DFT results

Cd2LiRb3F9 [P-3m1, trigonal] by r2SCAN -> atomic volume 15.5 Å³ per atom
Sn3Co2Te3 [R-3, rhombohedral] by r2SCAN -> atomic volume 23.8 Å³ per atom
Ba2PAt [R-3m, rhombohedral] by r²SCAN+rVV10 -> atomic volume 41.1 Å³ per atom
PbLi2GeSe2S2 [C2, monoclinic] by r2SCAN -> atomic volume 22.8 Å³ per atom
MnRb3H8 [P63mc, hexagonal] by r2SCAN -> atomic volume 15.7 Å³ per atom
C26H26Cu2N8O8 [P-1, triclinic] by r²SCAN+rVV10 -> atomic volume 9.8 Å³ per atom
Zn3Ni13 [Amm2, orthorhombic] by r2SCAN -> atomic volume 10.9 Å³ per atom
Rh4Ni5Mn [C2/m, monoclinic] by r2SCAN -> atomic volume 12.4 Å³ per atom
MoAgCl6 [P-1, triclinic] by r²SCAN+U+rVV10 -> atomic volume 24.3 Å³ per atom
TaScGe [I4/mmm, tetragonal] by r2SCAN -> atomic volume 18.9 Å³ per atom
RaGdCuS3 [Cmcm] by r2SCAN -> atomic volume 24.4 Å³ per atom
Au2Sr5Ge2 [Cmce, orthorhombic] by r2SCAN -> atomic volume 31.1 Å³ per atom
PtRh3Sc4 [R-3m, rhombohedral] by r2SCAN -> atomic volume 16.8 Å³ per atom
Cu2Mn3CrP6O24 [P1, triclinic] by r²SCAN+U -> atomic volume 11.6 Å³ per atom
Ni9Mn2V [P4/mmm, tetragonal] by r2SCAN -> atomic volume 11.1 Å³ per atom
Zn9Sr2Ba [R-3m, rhombohedral] by r2SCAN -> atomic volume 21.0 Å³ per atom
ordered K1.5Na0.5US3 [C2/m, monoclinic] by r²SCAN+rVV10 -> atomic volume 26.1 Å³ per atom
CoNb2P [P21/m, monoclinic] by r2SCAN -> atomic volume 14.4 Å³ per atom
Au3NiAs8 [R-3, rhombohedral] by r2SCAN -> atomic volume 19.1 Å³ per atom
VF3 [C2/c, monoclinic] by r²SCAN+U -> atomic volume 12.6 Å³ per atom [measured: VF3 (R-3c): volume 12.95 Å³/atom (diffraction)]
Ga3PdCa4 [Pmm2, orthorhombic] by r2SCAN -> atomic volume 25.6 Å³ per atom
Ba10Ge7O3 [P-6m2] by r2SCAN -> atomic volume 30.8 Å³ per atom
SnLa2Ge2 [P4/mbm, tetragonal] by r2SCAN -> atomic volume 26.6 Å³ per atom
MoGdN3 [C2/c, monoclinic] by r2SCAN -> atomic volume 15.0 Å³ per atom